MACE-MPA-0 (machine-learned potential) run on LuScIn2N4 (space group Cmmm) finished: average volume per atom = 12.6 Å³ per atom
HSE06 run on Mg2Au3Sb (space group P-3m1) finished: average volume per atom = 19.4 Å³ per atom
OFR2 run on Pd3MgIn2 (space group P-3m1) finished: average volume per atom = 16.6 Å³ per atom
MACE-MPA-0 (machine-learned potential) run on CoB (space group Pnma), +0.8% (001) biaxial strain finished: average volume per atom = 7.8 Å³ per atom [lab value: unstrained CoB (Pnma): volume 7.86 Å³/atom (diffraction)]
N12 run on YCuOSe (space group P4/nmm) finished: average volume per atom = 15.8 Å³ per atom
r²SCAN run on YNiAg (space group Cmcm) finished: average volume per atom = 18.8 Å³ per atom
WC run on ScMo5 (space group C2/m), external pressure of 3 GPa finished: average volume per atom = 15.8 Å³ per atom
r²SCAN+D3(BJ)-ATM run on Ca2CdWO6 (space group R3) finished: average volume per atom = 13.0 Å³ per atom
HSE06 run on ZrHfNiSi3 (space group Amm2) finished: average volume per atom = 16.2 Å³ per atom
vdW-DF3-opt2 run on In4SbPBi2 (space group I-4), +3% (001) biaxial strain finished: average volume per atom = 35.0 Å³ per atom
HSE06 run on AlGa3TiO8 (space group Cm) finished: average volume per atom = 10.8 Å³ per atom
r²SCAN run on YCuS2 (space group P2/m) finished: average volume per atom = 20.4 Å³ per atom [lab value: YCuS2 (Pnma): volume 21.06 Å³/atom (diffraction)]